Calculated properties

At the LDA level, tetragonal In2BP3 (I-4m2) shows a theoretical direct gap Eg,dir of 0.302 eV.
At the r2SCAN level, triclinic Mg4As7P (P1) shows a bulk modulus B of 49 GPa.
At the HSE06 level, Cd substituting for Cu (next to 8 Al and 4 Pt) in Pt3Cu2Al3 (P4mm) (1 in 8) shows an average DOS within approximately ±0.4 eV of the Fermi level of 0.292 states/eV per atom.
At the r2SCAN level, Sr3Rh4Zn2 (C2/m) shows a cell length a of 10.98 Å, a unit-cell edge length b of 4.343 Å, a lattice constant c of 8.528 Å, a calculated density of 6.687 g/cm3, a mean NN distance of 2.718 Å and an angle β between the conventional lattice vectors a and c of 100.5 °.
At the TM level, neutral antisite aluminum on the hafnium sublattice in rhombohedral Hf2GaAl3 (R-3m) (24-atom simulation cell) shows an average DOS within approximately ±0.4 eV of the Fermi level of 0.384 states/eV per atom.
According to PBEsol+SOC, iron substituting for aluminum in sodalite-type Ca4Al6O13 (1-in-12 replacement) has a cell spin magnetic moment of 4.999 μB, a highest spin magnetic moment among all atomic sites of 3.885 μB and a maximum magnitude of the site-projected orbital moment of 0.014 μB.
According to r2SCAN, the (110) surface of Hf5Fe4Pd (P4/mmm) (8.7 Å film) (remark: doubtful: it includes the strain energy of another functional's geometry) has a surface formation energy of 2.28 J/m².
According to r2SCAN, triclinic ZnCdAs2O7 (P1) has an E_form of -1.47 eV/atom.
At the TM level, antimony substituting for tin in cubic Nb4SnSe8 (F-43m) (1-in-4 replacement) (remark: doubtful: the moment doesn't fit the electron count, so bands are partly filled on this k-mesh) shows a cell spin magnetic moment of 1.291 μB and a highest spin magnetic moment among all atomic sites of 0.330 μB.
According to PBEsol, Ti4SbN2S (P-6m2) has a bulk modulus B of 175 GPa.
At the PBEsol level, rhombohedral InGa6P7 (R3) shows a bulk modulus B of 82 GPa.
At the PBEsol level, rhombohedral RbErO2(11-20) (R-3m) (3.4 Å slab) shows a mean NN distance of 2.258 Å, a slab thickness between the outermost nuclei of 2.245 Å and a minimum atomic pair distance r_min of 2.074 Å.
At the WC level, a (001) film of MgRhZn (thickness ≈ 14 Å, indices referred to the ordered cell, Cd substituted for the outermost Mg) shows an average DOS within approximately ±0.2 eV of the Fermi level of 0.459 states/eV per atom.
At the HSE06 level, tin substituting for selenium (site 2 of 3) in enargite-type Cu3PSe4 (1-in-16 replacement) shows a theoretical width of the largest electronic gap close to EF of 0.302 eV and a theoretical E_LUMO − E_HOMO of 0.212 eV. As measured, undoped Cu3PSe4 (Pmn21) has a band gap of 1.35 eV (optical band gap).
At the HSE06 level, monoclinic RbSbO2(001) (C2/c) (9.3 Å slab) shows a theoretical direct gap Eg,dir of 3.393 eV.
At the revPBE0 level, a neutral Fr vacancy in FrRb2Ag3Sb2 (R-3m) (32-atom cell) (remark: doubtful) shows a cell spin magnetic moment of 1 μB.
At the HSE06 level, SnSi (P21) shows a calculated density of 5.052 g/cm3, a mean NN distance of 2.491 Å, a cell length a of 6.152 Å, a unit-cell edge length b of 7.562 Å, a lattice constant c of 6.224 Å and an angle β between the conventional lattice vectors a and c of 90.35 °.
According to vdW-DF3-opt2, niobium substituting for tungsten (next to 1 Ge and 9 Si) in orthorhombic W3MoGeSi7 (Imm2) (1-in-9 replacement) (remark: doubtful: it includes the strain energy of another functional's geometry) has an energy of substitution of -0.52 eV.
At the rev-vdW-DF2 level, hexagonal CoS(10-10) (14.3 Å slab) (remark: doubtful: it includes the strain energy of another functional's geometry) shows a surface formation energy of 0.83 J/m².
At the HSE06 level, orthorhombic HfMoGe(100) (Pnma) (3.5 Å slab) shows a work function φ of 3.48 eV.
At the HSE06 level, monoclinic HgTl2SnI4(010) (C2/m) (9.3 Å slab) shows a surface formation energy of 0.09 J/m².
At the PBEsol level, trigonal BaMgO2 (P3121) shows an arithmetic mean of the Voigt and Reuss shear moduli of 40.16 GPa, an E_VRH of 104.2 GPa, a C11 of 141.4 GPa, a C12 of 65.64 GPa, a C13 of 55.41 GPa and a C33 of 135.6 GPa.
At the BEEF-vdW level, hexagonal Ni3N (P6322) shows an average DOS within approximately ±0.4 eV of the Fermi level of 0.706 states/eV per atom.
According to r2SCAN, the (0001) surface of TaRh3 (P63/mmc) (4.4 Å film) has a mean NN distance of 2.523 Å, a slab thickness between the outermost nuclei of 2.162 Å and a minimum atomic pair distance r_min of 2.523 Å.